| Crystal | Space group | Case | Functional | E_form [eV per atom] | experimental value |
|---|---|---|---|---|---|
| MgIn2O4 | Imma | - | r²SCAN | -2.14 | - |
| antifluorite Mg2Si | - | - | r²SCAN | -0.20 | formation enthalpy = -67 kJ/mol |
| FeNiSi | Pnma | no spin | r²SCAN | -0.17 | - |
| Na4Al3Ge3O14H | Cc | no spin | r²SCAN | -2.19 | - |
| Sr4HfV3O12 | Im-3m | - | r²SCAN+U | -3.12 | - |
| NiRhO3 | R3c | - | r²SCAN | -1.02 | - |
| Ni2GaGe3 | P-4m2 | - | r²SCAN | -0.20 | - |
| BaCa7Mn15BeP16 | Cm | - | r²SCAN | -0.96 | - |
| Ca5LaGe3 | Imm2 | - | r²SCAN | -0.70 | - |
| Zr24Au10C12AsP | P21/m | - | r²SCAN | -0.83 | - |
| Au5RuSb5BrF36 | P-1 | - | r²SCAN+rVV10 | -1.91 | - |
| CsRaBiTeO6 | P4/nmm | - | r²SCAN | -1.75 | - |
| Sr3As4 | Fdd2 | - | r²SCAN+rVV10 | -1.16 | - |
| TaAsO4 | Pna21 | - | r²SCAN | -2.30 | - |
| Y2Se3 | C2/c | - | r²SCAN+rVV10 | -2.17 | - |
| LiCaYMg3N4 | P3m1 | - | r²SCAN+rVV10 | -1.14 | - |
| SrMgHg10Se4S8 | P1 | no spin | r²SCAN+rVV10 | -0.48 | - |
| AgMnF6 | P-1 | - | r²SCAN+U | -2.08 | - |
| BaNi3Co2O10 | C2/m | - | HSE06 | -1.26 | - |
| MgBeSn2P4 | I-4 | - | HSE06 | -0.31 | - |
| PbCdS2 | Fd-3m | - | r²SCAN+rVV10 | -0.69 | - |
| Zr2Co3Al | P63/mmc | - | r²SCAN | -0.33 | - |
| YNb3O6 | Cm | - | GGA-PBEsol | -2.84 | - |
| TlTe2 | Pnnm | - | r²SCAN+rVV10 | -0.07 | - |
| Mn4PbGe | P4/nmm | - | r²SCAN | 0.06 | - |
| Ba4ZnO5 | Imm2 | - | r²SCAN | -2.50 | - |
| Zr2Be17 | R-3m | - | r²SCAN+rVV10 | -0.26 | - |
| Cu3ScO6 | C2/m | - | r²SCAN+U+rVV10 | -1.24 | - |
| SrPt3O6 | Immm | - | r²SCAN | -1.06 | - |
| Ba2ZnTeF4 | Pmn21 | - | r²SCAN | -3.23 | - |
| Lu4Co6NiGa | R-3m | - | r²SCAN | -0.30 | - |
| K6Mo2O9 | Fm-3m | - | r²SCANh | -2.07 | - |